According to r2SCANh, TaLiOF<sub>4</sub> (P4/n) has a volume of 13.2 Å³/atom.
According to r2SCAN meta-GGA, V<sub>2</sub>Ba<sub>2</sub>TlCsO<sub>8</sub> (P2<sub>1</sub>) has a volume of 17.9 Å³/atom.
At the r2SCAN+rVV10 level, Cu2ZnBr4 (I-42m) shows a volume of 24.5 Å³/atom.
According to r2SCAN meta-GGA, CuHgZnInTe4 (I-4) has a volume of 31.0 Å³/atom.
According to r2SCAN meta-GGA, VRuO<sub>4</sub> (P2<sub>1</sub>) has a volume of 10.0 Å³/atom.
According to r2SCAN meta-GGA, ZnGeN<sub>2</sub> (Pmc2<sub>1</sub>) has a volume of 11.4 Å³/atom. Experimentally, ZnGeN2 (Pna21) has a volume of 11.40 Å³/atom (diffraction).
At the r2SCAN meta-GGA level, ZnSc<sub>3</sub>B<sub>4</sub> (Pmmm) shows a volume of 12.1 Å³/atom.
At the r2SCAN meta-GGA level, Ti<sub>3</sub>ON (Imm2) shows a volume of 11.2 Å³/atom.
At the DFT (PBEsol) level, Tc<sub>8</sub>BC (P-6m2) shows a volume of 12.4 Å³/atom.
At the r2SCAN meta-GGA level, Bi<sub>3</sub>PbTl<sub>4</sub> (Im-3m) shows a volume of 30.9 Å³/atom.
At the r2SCAN meta-GGA level, ZnAl2SiN4 (P-42m) shows a volume of 10.3 Å³/atom.
According to r2SCAN meta-GGA, Ga<sub>4</sub>CaBa (P6/mmm) has a volume of 25.6 Å³/atom.
According to r2SCAN meta-GGA, Nb<sub>3</sub>Al<sub>5</sub>Ga<sub>6</sub>MgO<sub>24</sub> (Cm) has a volume of 11.0 Å³/atom.
According to r2SCAN meta-GGA, Al<sub>2</sub>Zn<sub>2</sub>SrGe<sub>2</sub> (R-3m) has a volume of 20.1 Å³/atom.
At the revTPSS level, fluorite-type CoSi2 (Fm-3m) shows a volume of 12.4 Å³/atom. When CoSi2 (Fm-3m) is measured, the volume is 12.87 Å³/atom (diffraction).
At the r2SCANh level, alpha-BiB<sub>3</sub>O<sub>6</sub> (C2) shows a volume of 11.3 Å³/atom. In the lab, it shows a volume of 11.13 Å³/atom (diffraction).